DFT results

Substitutional nickel on the silver site (site 2 of 2) in Ag₂GaBO₄ (I-4) (12.5% Ni doping) was studied in hybrid DFT (HSE06) (remark: doubtful), where its theoretical largest gap near EF equals 1.010 eV.

SrCaPI (R3m) was studied in hybrid DFT (HSE06), where its theoretical largest gap near EF equals 2.378 eV and its theoretical ε(lowest unoccupied) − ε(highest occupied) equals 2.378 eV.

Substitutional gallium on the nickel site in NiC₂N₂S₂ (C2/m) (1-in-4 replacement) was studied in hybrid DFT (HSE06), where its theoretical largest gap near EF equals 2.019 eV, its theoretical ε(lowest unoccupied) − ε(highest occupied) equals 0.000 eV, its total magnetization of the cell equals 5 μB and its maximum site-projected spin moment equals 1.411 μB. In the lab, undoped NiC2N2S2 (C2/m) shows a band gap of 2.5 eV (powder, diffuse reflectance).

Zn substituting for Al (site 1 of 2) in RbAlS2 (C2) (25% Zn) was studied in hybrid DFT (HSE06), where its theoretical largest gap near EF equals 3.925 eV, its theoretical ε(lowest unoccupied) − ε(highest occupied) equals 0.000 eV, its total magnetization of the cell equals 1 μB and its maximum site-projected spin moment equals 0.151 μB.

A neutral germanium interstitial in ordered Ge₀.₁₂₅Si₀.₈₇₅ (P2/c) (32-atom host supercell) was studied in revM11 (remark: doubtful), where its theoretical largest gap near EF equals 3.918 eV and its theoretical ε(lowest unoccupied) − ε(highest occupied) equals 3.918 eV.

Within AM05, a neutral oxygen vacancy defect (site 2 of 4) in ScCu₄Ga₃O₈ (P2/m) (32-atom host supercell) is found to have a theoretical largest gap near EF of 1.294 eV and a theoretical ε(lowest unoccupied) − ε(highest occupied) of 1.294 eV.

Mg3Zn4O7 (R3) was studied in hybrid DFT (HSE06), where its theoretical largest gap near EF equals 3.484 eV and its theoretical ε(lowest unoccupied) − ε(highest occupied) equals 3.484 eV.

Within hybrid DFT (HSE06), Ga substituting for Hg (site 3 of 3) in Cd2Hg3Zn2Te7 (P1) (1 in 6) is found to have a theoretical largest gap near EF of 0.695 eV and a theoretical ε(lowest unoccupied) − ε(highest occupied) of 0.000 eV.